rhombohedral C4NbZr3 (R-3m), uniaxially strained by +2.4% along [1-100] by SevenNet-0 (machine-learned potential) -> mean atomic volume 13 A^3/atom
orthorhombic C5Si4Ta (Imm2) by GGA-PBE -> mean atomic volume 11 A^3/atom
PbTeO3 (P21/m), -2% uniaxial strain along [010] by GGA-PBEsol -> mean atomic volume 17 A^3/atom; vs lab value: unstrained PbTeO3 (C2/c): volume 17.79 Å³/atom (diffraction)
hexagonal HfMoN2 (P-6m2) by PET-OMat-S (machine-learned potential) -> mean atomic volume 13 A^3/atom
hexagonal ordered Ge0.75Si0.25 (P63mc), -2.4% isotropic strain within the (0001) plane by GFN1-xTB (tight binding) -> mean atomic volume 23 A^3/atom
face-centered cubic ruthenium metal by GFN1-xTB (tight binding) -> mean atomic volume 14 A^3/atom; vs lab value: Ru (P63/mmc): volume 13.55 Å³/atom (diffraction)
trigonal NTiW (P31m), -1.2% isotropic strain within the (0001) plane by GGA-PBE -> mean atomic volume 12 A^3/atom
CaAl2HfO6 (Imm2), at 9 GPa by GGA-PBEsol -> mean atomic volume 10 A^3/atom
hexagonal CdIn2O6Si (P-6m2) by GGA-PBE -> mean atomic volume 13 A^3/atom
SnSi11 (P-4m2), +2% biaxial strain in the (001) plane by PET-OMat-S (machine-learned potential) -> mean atomic volume 22 A^3/atom
ZrGeO4 (P21/c) by rigid-ion Morse (force field) -> mean atomic volume 11 A^3/atom; vs lab value: ZrGeO4 (I41/a): volume 10.41 Å³/atom (diffraction)
4H-SiC (P63mc), +0.8% biaxial strain in the (0001) plane by PET-MAD-S 1.6 (machine-learned potential) -> mean atomic volume 11 A^3/atom; vs lab value: unstrained SiC (24-layer polytype, R3m): volume 10.37 Å³/atom (diffraction)
orthorhombic Ag2Cd (Immm), -2.4% isotropic strain within the (001) plane by PET-OMat-S (machine-learned potential) -> mean atomic volume 19 A^3/atom
InGa (Aem2), +1.2% uniaxial strain along [001] by DFT-LDA -> mean atomic volume 23 A^3/atom
tetragonal GeMgO2 (P4mm) by PBE+D3(BJ) -> mean atomic volume 15 A^3/atom
BaAl4 (I4/mmm), +3% biaxial strain in the (001) plane by r²SCAN -> mean atomic volume 25 A^3/atom
tetragonal gallium antimonide (P4/mmm) by r²SCAN -> mean atomic volume 25 A^3/atom
4H-barium manganite, -1.5% isotropic strain within the (11-20) plane by PET-OMat-S (machine-learned potential) (remark: not the ground state) -> mean atomic volume 13 A^3/atom; vs lab value: unstrained BaMnO3 (R-3m): volume 12.93 Å³/atom (diffraction)
rhombohedral BaPb3 (R-3m), -2.25% isotropic strain within the (0001) plane by GGA-PBEsol -> mean atomic volume 32 A^3/atom
CsScBr2Cl (P4/mmm), +1.5% biaxial strain in the (110) plane by PET-MAD-S 1.6 (machine-learned potential) -> mean atomic volume 31 A^3/atom
orthorhombic MnNiO4V (Cmcm) by PBE+U -> mean atomic volume 12 A^3/atom
orthorhombic CoGeNiSi (Pmc21) by PET-OMAD-S (machine-learned potential) -> mean atomic volume 12 A^3/atom
hexagonal Au2Si (P63/mmc) by GGA-PBEsol -> mean atomic volume 17 A^3/atom
monoclinic MoO4Zr (P21), uniaxially strained by +3% along [001] by GGA-PBEsol -> mean atomic volume 11 A^3/atom
fluorite-type CoSi2 (Fm-3m) by r²SCAN -> mean atomic volume 13 A^3/atom; vs lab value: volume 12.87 Å³/atom (diffraction)
orthorhombic indium(I) chloride (Cmcm) by DFT-LDA -> mean atomic volume 26 A^3/atom; vs lab value: InCl (P213): volume 29.56 Å³/atom (diffraction)
rhombohedral ordered AlP0.8As0.2 (R3m) by GFN1-xTB (tight binding) -> mean atomic volume 21 A^3/atom
CrPC (R-3m), at 3 GPa by vdW-DF-C09 -> mean atomic volume 10 A^3/atom
spinel ZnCr2S4 (Fd-3m) by r²SCAN+rVV10 -> mean atomic volume 18 A^3/atom; vs lab value: volume 17.78 Å³/atom (diffraction)
wurtzite aluminum antimonide by GGA-PBE -> mean atomic volume 30 A^3/atom; vs lab value: AlSb (F-43m): volume 28.86 Å³/atom (diffraction)
tetragonal Ba3O9TaTi2 (P4/mmm), +2% isotropic strain within the (001) plane by GGA-PBEsol -> mean atomic volume 13 A^3/atom
tetragonal HfO9Pb3Zr2 (P4/mmm) by SevenNet-l3i5 (machine-learned potential) -> mean atomic volume 15 A^3/atom